| Crystal | Space group | Case | Method | Remark | Result | experiment |
|---|---|---|---|---|---|---|
| BaLaLuO2 | Pmmn | m/n superlattice, m = 2, n = 2 | r2SCAN | - | volume 30.9 Å³ per atom | - |
| RbAgCdSe2 | I-4m2 | - | DD-PBE0 | - | calculated band gap 1.51 eV | - |
| Zr4RhAg | Cmmm | - | PBEsol | - | density of states within about 0.4 eV of the Fermi level 0.645 states/eV per atom | - |
| TaW3 | Fm-3m | - | PBEsol | - | formation energy -0.09 eV per atom | - |
| MnNiAl2 | P4/mmm | - | PBEsol | - | volume 12.2 Å³ per atom | - |
| Ti2FeIr | Fm-3m | - | LDA | - | density of states within about 0.4 eV of the Fermi level 0.744 states/eV per atom; spin polarisation near the Fermi level 38.68 %; largest spin moment on one atom 0.976 μB | - |
| Co4CuAg | P4/mmm | m/n superlattice, m = 1, n = 1 | PBEsol | - | density of states within about 0.4 eV of the Fermi level 0.927 states/eV per atom; spin polarisation near the Fermi level -58.05 %; largest spin moment on one atom 1.586 μB; magnetocrystalline anisotropy (positive for an easy axis) -0.058 meV/atom; magnetocrystalline anisotropy per volume (positive for an easy axis) -0.803 MJ/m³; orbital moment of the most magnetic element 0.061 μB | - |
| Pd4Si | Cmmm | - | LAK | - | reflectance at 589 nm 51.93 %; refractive index at 589 nm 2.622; extinction coefficient at 589 nm 2.950; refractive index at 193 nm 1.200; extinction coefficient at 193 nm 1.579 | - |
| ZrTiMn2Co2 | P-4m2 | 2 + 2 superlattice | r2SCAN | doubtful | magnetic moment 1.06 μB per atom | - |
| Pd2Pb2SeS | P2_1 | m/n superlattice, m = 4, n = 4 | r2SCAN | - | density of states within about 0.4 eV of the Fermi level 0.281 states/eV per atom | - |
| W3Au | Pm-3n | - | r2SCAN | - | volume 16.0 Å³ per atom | - |
| TaPt3 | P-6m2 | - | HISS | - | volume 15.7 Å³ per atom | TaPt3 (Pmmn): volume 15.39 Å³/atom (diffraction) |
| Ru3AsP | P3m1 | m/n superlattice, m = 1, n = 1 | LDA | - | formation energy -0.30 eV per atom | - |
| SnGeS4 | P222_1 | m/n superlattice, m = 2, n = 2 | r2SCAN | - | bulk modulus 20 GPa | - |
| CrFeSi2 | Fm-3m | - | PBEsol | - | magnetic moment 0.35 μB per atom | - |
| InGaV2O8 | P-1 | 2 + 2 superlattice | r2SCAN | - | electron effective mass 2.66 electron masses | - |